Calculated properties

rhombohedral ScInO₃ [R3c], at 20 GPa by GLLB-SC => computed smallest direct gap 5.866 eV
trigonal Mo₂W₂S₃Se₅ [P3m1], at 6 GPa by HSE06@PBE => computed smallest direct gap 2.049 eV
cubic NiO₂ [Fd3̄m] by LDA => computed smallest direct gap 1.076 eV
tetragonal PbTiO3 [P4mm], at 4 GPa by HSE06 => computed smallest direct gap 3.536 eV
rhombohedral ZnMg₄S₂Te₃ [R3m] by SCAN => computed smallest direct gap 1.738 eV
trigonal ordered HfS₀.₅Se₁.₅ [P3m1], +1% biaxial strain in the (0001) plane by rVV10 (remark: doubtful: the result may owe much to the strain of another method's geometry) => computed smallest direct gap 1.278 eV [measured: unstrained HfS0.5Se1.5 (alloy, P-3m1): band gap = 1.35 eV (300 K, optical absorption edge)]
trigonal HfSiO₄ [P3̄m1], on the lattice of GeSiO4 by HSE06@PBE => computed smallest direct gap 5.394 eV
trigonal AlIn₂Sb₃ [P3m1] by HSE06 => computed smallest direct gap 0.459 eV
tetragonal SnHfO₄ [I4₁/a] by HSE06@PBE => computed smallest direct gap 4.839 eV
rhombohedral Ge₂BiSbTe₅ [R3m] by vdW-DF-cx => computed smallest direct gap 0.316 eV
trigonal ordered Ge₀.₆₂₅Si₀.₃₇₅ [P3m1], +1.6% uniaxial strain along [1-100], other dimensions held by PBEsol (remark: doubtful: the gap is so narrow that the bands may be crossed or inverted) => computed smallest direct gap 0.108 eV
rhombohedral GaInSc₂O₆ [R3], +1.5% uniaxial strain along [1-100] by LDA => computed smallest direct gap 3.167 eV
ilmenite-type SnCaO₃, +0.5% uniaxial strain along [0001] by HSE06@PBE => computed smallest direct gap 4.988 eV
wurtzite AlAs [P63mc], +0.75% uniaxial strain along [1-100] by PBE => computed smallest direct gap 1.608 eV [measured: unstrained AlAs (phase not stated): smallest direct gap = 3.05 eV (4 K)]
hexagonal ordered Sc₀.₅In₀.₅N [P6̄m2], +1.2% uniaxial strain along [0001] by r2SCANh => computed smallest direct gap 1.673 eV
trigonal Mg₃PSb [P3m1], at 2 GPa by PBEsol => computed smallest direct gap 0.780 eV
orthorhombic ordered Na₀.₂₅Li₀.₇₅H [Pmmm] by PBE => computed smallest direct gap 3.494 eV
trigonal Al₂InN₃ [P3̄m1] by GW (G0W0@PBE) => computed smallest direct gap 2.747 eV
tetragonal NbTaLi₂O₆ [I4mm], -0.75% biaxial strain in the (001) plane by GW (G0W0@PBE) => computed smallest direct gap 3.706 eV
trigonal MgPbSSe [P3m1] by HSE06@PBE => computed smallest direct gap 0.622 eV
Zn2PBr, sheet by HSE06@PBE => computed smallest direct gap 1.245 eV
rhombohedral PbSiC₂ [R3m] by PBEsol => computed smallest direct gap 0.852 eV
HfZrGeSiO8 [I-4] by HSE06@PBE => computed smallest direct gap 6.285 eV
orthorhombic TiHfMgO₅ [Amm2], -3% biaxial strain in the (100) plane, other dimensions held by r2SCAN => computed smallest direct gap 3.793 eV